First-principles data

[PBE+D3(BJ)] PtSSe [C2/m, #12], (010)-plane biaxial strain: +4.5%: average volume per atom = 20.1 Å^3/atom
[PBEsol] BLiSe2 [Cm, #8], at 15 gigapascals: average volume per atom = 14.4 Å^3/atom
[LDA] CLiNS [P63mc, #186]: average volume per atom = 19.0 Å^3/atom
[PBEsol] AlCdGaS4 [I-4, #82], (110)-plane biaxial strain: -2%: average volume per atom = 21.6 Å^3/atom
[GFN1-xTB (tight binding)] B7GaN4P4 [Pmm2, #25]: average volume per atom = 12.8 Å^3/atom
[PBEsol] ordered CsCl0.5Br0.5 [P4/mmm, #123], (001)-plane biaxial strain: +1.5%: average volume per atom = 36.7 Å^3/atom
[PBE] N2TaV [P4/mmm, #123] (remark: doubtful): average volume per atom = 9.9 Å^3/atom
[PBE+D3+SOC] t-elemental selenium, -1% uniaxial deformation along [11-20] (remark: doubtful: it relaxed to a cell whose proportions differ from the given one's by over 8%): average volume per atom = 24.8 Å^3/atom; vs measured: unstrained Se (P3121): volume 26.10 Å³/atom (diffraction)
[PBE] ordered Cs0.25K0.75Cl [Pm-3m, #221], (001)-plane biaxial strain: +1.6%: average volume per atom = 37.1 Å^3/atom
[CHGNet 0.3.0 (machine-learned potential)] LuIn3 [Pm-3m]: average volume per atom = 24.5 Å^3/atom; vs measured: volume 23.59 Å³/atom (diffraction)
[PBE] ordered Sc0.25In0.75N [P3m1, #156]: average volume per atom = 15.7 Å^3/atom
[GFN1-xTB (tight binding)] AsGa3In2P4 [Imm2, #44], (010)-plane biaxial strain: +0.8%: average volume per atom = 24.0 Å^3/atom
[PET-OMat-S (machine-learned potential)] HInO2 [Pmn21, #31], -1.5% uniaxial deformation along [001]: average volume per atom = 10.4 Å^3/atom; vs measured: unstrained HInO2 (Pmn21): volume 9.80 Å³/atom (diffraction)
[PBE] Hf3O16Ti2Zr3 [C2, #5], (010)-plane biaxial strain: +0.5%: average volume per atom = 11.3 Å^3/atom
[PBEsol] ordered Sn0.5Si0.5C [P-4m2, #115]: average volume per atom = 12.9 Å^3/atom
[SevenNet-l3i5 (machine-learned potential)] AgMg [R-3m, #166], (0001)-plane biaxial strain: -4.5%: average volume per atom = 18.1 Å^3/atom; vs measured: unstrained AgMg (Pm-3m): volume 18.16 Å³/atom (diffraction)
[PBEsol] AlB4GaMn4 [Cmmm, #65]: average volume per atom = 9.0 Å^3/atom
[PBEsol] CdNaSb [Pnma, #62], (100)-plane biaxial strain: +1.2%: average volume per atom = 26.7 Å^3/atom
[rigid-ion Morse (force field)] O8SnTiZr2 [I-42m, #121]: average volume per atom = 11.1 Å^3/atom
[LDA] STe2Zr3 [R32, #155]: average volume per atom = 21.2 Å^3/atom
[r2SCAN] B2Co2La [I4/mmm, #139], (001)-plane biaxial strain: -0.8%: average volume per atom = 13.0 Å^3/atom
[r2SCAN] elemental tin [I4/mmm, #139]: average volume per atom = 37.5 Å^3/atom; vs measured: Sn (I41/amd): volume 27.06 Å³/atom (298 K, diffraction)
[PBEsol] ordered In0.5Al1.5O3 [Cm, #8]: average volume per atom = 10.7 Å^3/atom
[PBE] ordered Si2.5Ge0.5C2 [R3m, #160]: average volume per atom = 12.2 Å^3/atom
[PET-OMat-S (machine-learned potential)] Nb2Se5 [I4/mmm], at 7.5 GPa: average volume per atom = 25.4 Å^3/atom
[PBE] CNZr2 [P4/mmm, #123], P4/mmm ordering, 67% unlike pairs: average volume per atom = 12.6 Å^3/atom
[PET-OMAD-S (machine-learned potential)] stannite copper cadmium germanium selenide, (110)-plane biaxial strain: -0.75%: average volume per atom = 22.4 Å^3/atom
[PBE] beta-iron monoboride [Pnma, #62], (001)-plane biaxial strain: -1%: average volume per atom = 7.9 Å^3/atom; vs measured: unstrained FeB (Pnma): volume 8.23 Å³/atom (300 K, diffraction)
[GFN1-xTB (tight binding)] ordered Ge0.875Si0.125 [P3m1, #156]: average volume per atom = 24.0 Å^3/atom
[vdW-DF2] MgTe3 [P-421m, #113]: average volume per atom = 39.7 Å^3/atom
[PET-OMAD-S (machine-learned potential)] cubic cesium lead tribromide [Pm-3m, #221], +3% uniaxial deformation along [110]: average volume per atom = 40.7 Å^3/atom; vs measured: unstrained CsPbBr3 (Pm-3m): volume 40.45 Å³/atom (diffraction)
[PBE] BaO6PbSnTi [Aem2, #39]: average volume per atom = 15.2 Å^3/atom